As measured, unstrained PbCl2 (orthorhombic, Pnma) has a band gap of 4.86 eV (5 K, from n=1 and n=2 excitons, assumed hydrogenic, exciton series).
Q: What does DFT-LDA give for cotunnite (lead(II) chloride) (biaxially strained by +2.25% in the (010) plane)?
A: The theoretical smallest direct gap is 3.709 eV.

In experiments on AuTeI (P21/c), the optical gap is 0.9 eV (approximate value, spectral reflectance).
Q: What does optB88-vdW give for AuTeI (P21/c, #14)?
A: The theoretical smallest direct gap is 0.513 eV.

Q: What does DFT-LDA give for ScInSi2O7 (C2)?
A: The theoretical smallest direct gap is 3.486 eV.

Q: What does DFT-LDA give for cubic perovskite YAlO3 (Pm-3m) (at 20 GPa)?
A: The theoretical smallest direct gap is 3.445 eV.

Task: estimate the LDA+U result for ZrSi2O6 (C222, #21).
Answer: theoretical smallest direct gap 5.186 eV

Q: What does revPBE give for cesium sodium yttrium chloride (Cs2NaYCl6) (Fm-3m, #225)?
A: The theoretical smallest direct gap is 5.233 eV.

Q: What does DFT (PBEsol) give for In4Ga2P3As3 (Cm, #8) (uniaxially strained by +1% along [001]) (remark: doubtful: the gap is so narrow that the bands may be crossed or inverted)?
A: The theoretical smallest direct gap is 0.140 eV.

Q: What does HSE06@PBE give for K2SrH2Br2 (P4/mmm, #123) (at a pressure of 8 GPa)?
A: The theoretical smallest direct gap is 3.760 eV.

Task: estimate the GW (G0W0@PBE) result for Ga4PAs2Sb (Pmm2, #25).
Answer: theoretical smallest direct gap 0.994 eV

When GaN (P63mc) at ambient pressure is measured, the band gap is 3.5 eV (bulk).
Task: estimate the GW (G0W0@PBE) result for gallium(III) nitride (GaN) (P63/mmc, #194) (at a pressure of 10 GPa).
Answer: theoretical smallest direct gap 2.981 eV

Task: estimate the DFT (PBEsol) result for scandium aluminate perovskite (Pnma, #62) (uniaxially strained by -3% along [001]).
Answer: theoretical smallest direct gap 4.888 eV

Task: estimate the GFN1-xTB (tight binding) result for a sheet of Si3C5 (+1.6% biaxial strain in its plane) (remark: doubtful: the gap is so narrow that the bands may be crossed or inverted).
Answer: theoretical smallest direct gap 0.520 eV

Experimentally, unstrained PbF2 (CaF2 type, Fm-3m) has a band gap of 5.0 eV (approximate).
Task: estimate the DFT (PBEsol) result for beta-lead(II) fluoride (biaxially strained by +1.5% in the (111) plane).
Answer: theoretical smallest direct gap 4.458 eV

Q: What does DFT (PBEsol) give for phenacite-type germanium(IV) nitride (biaxially strained by +2% in the (0001) plane)?
A: The theoretical smallest direct gap is 1.616 eV.

Task: estimate the DFT (PBE) result for In3Ga2BN6 (P3m1, #156) (remark: doubtful: the gap is so narrow that the bands may be crossed or inverted).
Answer: theoretical smallest direct gap 0.142 eV

Q: What does PBE0@PBE give for TaNbO5 (tantalum niobium oxide) (P21/m, #11)?
A: The theoretical smallest direct gap is 5.318 eV.

Q: What does HSE06@PBE give for NaLi2F3 (P2/m) (-0.5% biaxial strain in the (010) plane)?
A: The theoretical smallest direct gap is 9.899 eV.

In experiments on BaSrTi2O6 (alloy, Pm-3m), the smallest direct gap is 3.96 eV (film, optical transmittance).
Q: What does DFT (PBEsol) give for BaSrTi2O6 (I4mm) (-1.2% biaxial strain in the (001) plane)?
A: The theoretical smallest direct gap is 1.858 eV.

Q: What does HSE06@PBE give for Al4PSb3 (Pmm2, #25) (biaxially strained by +2% in the (001) plane)?
A: The theoretical smallest direct gap is 1.234 eV.

As measured, ZnO (P63mc) has a band gap of 3.2 eV (wurtzite).
Q: What does GW (G0W0@LDA) give for zincite (zinc(II) oxide)?
A: The theoretical smallest direct gap is 2.397 eV.

Experiment gives unstrained MgO (rock salt, Fm-3m) a band gap of 7.7 eV.
Q: What does DFT-LDA give for MgO (Fm-3m) (-2.4% uniaxial strain along [111])?
A: The theoretical smallest direct gap is 5.038 eV.

Q: What does HSE06@PBE give for Mg4Bi2BrCl (P2/m, #10) (remark: doubtful: the cells may differ in a second way, such as a distortion that only some of them made, so their differences needn't come from the stated change)?
A: The theoretical smallest direct gap is 1.237 eV.

Q: What does HSE06@PBE give for Pb3ZrSn2O9 (lead zirconium tin oxide) (Cmmm, #65)?
A: The theoretical smallest direct gap is 3.805 eV.

Task: estimate the PBE+D3(BJ) result for SnSiS4 (P-4m2, #115).
Answer: theoretical smallest direct gap 1.462 eV

Q: What does WC give for Sc4In3N7 (scandium indium nitride) (R-3m, #166) (R-3m ordering, 43% unlike pairs)?
A: The theoretical smallest direct gap is 1.926 eV.

Task: estimate the revPBE+D3 result for CdZnO2 (P-4m2) (+1.5% uniaxial strain along [100], other dimensions held).
Answer: theoretical smallest direct gap 0.195 eV

Q: What does HSE06@PBE give for Ga5AlP4As2 (Cm, #8)?
A: The theoretical smallest direct gap is 2.152 eV.

Q: What does HSE06 hybrid DFT give for a sheet of HfZrSe4 (+3% uniaxial strain along a shortest lattice vector)?
A: The theoretical smallest direct gap is 1.132 eV.

Task: estimate the PBE0@PBE result for AlBN2 (P-3m1, #164) (at a pressure of 2 GPa).
Answer: theoretical smallest direct gap 3.949 eV

Q: What does r2SCAN meta-GGA give for BaCaTi2O6 (barium calcium titanium oxide) (P4/mmm, #123) (in the unit cell of BaCaHf2O6)?
A: The theoretical smallest direct gap is 2.093 eV.

Task: estimate the GW (G0W0@PBE) result for GaAl2P2Sb (Imm2, #44).
Answer: theoretical smallest direct gap 1.481 eV

Task: estimate the HSE06@PBE result for barium germanate (BaGeO3) (R32, #155) (in the unit cell of PbGeO3).
Answer: theoretical smallest direct gap 2.990 eV